formula	space group	system	functional	remark	result	measured
HfTiC2	R-3m	-	LDA	-	lattice constant a 3.139 Å; lattice constant c 15.30 Å	-
AuGa	Pnma	-	r2SCAN	-	volume 17.7 Å³/atom	volume = 17.14 Å³/atom (diffraction)
Gd₂O₂Se	P3̄m1	(112̄0) face, film thickness 7.7 Å	PBEsol	-	mean distance to the nearest neighbour 2.338 Å; distance between the film's outermost nuclei 6.171 Å; shortest distance between two atoms 2.177 Å	-
GaBP₂	P3m1	(112̄0) face, film thickness 5.2 Å	PBE+D4	-	ionization energy 5.37 eV	-
hexagonal WSi2	P6222	Mn substituting for W, 1 in 9	HSE06	doubtful: the moment doesn't fit the electron count, so bands are partly filled on this k-mesh	computed gap between filled and empty levels 0.000 eV; net spin moment of the cell 1.75 μB; largest spin moment on one atom 2.840 μB	-
Ge2SeS	Pmc21	sheet, 3 layers	HSE06@PBE	-	computed band gap 1.49 eV	bulk Ge2SeS (alloy, Pnma): band gap = 1.38 eV (polarised absorption and photoreflectance)
BAs	-	arsenic-site oxygen in a sheet, on 1 of 16 sublattice sites	HSE06	doubtful: the run may have ended in a false, metastable or unconverged electronic or spin state	ionization energy 4.17 eV	-
wurtzite BN	-	nitrogen-site oxygen, on 1 of 18 sublattice sites	LDA	-	lattice constant a 2.532 Å; lattice constant c 4.188 Å; mean distance from the doped site to its 4 nearest neighbours 1.652 Å; change in volume per atom 0.584 %	-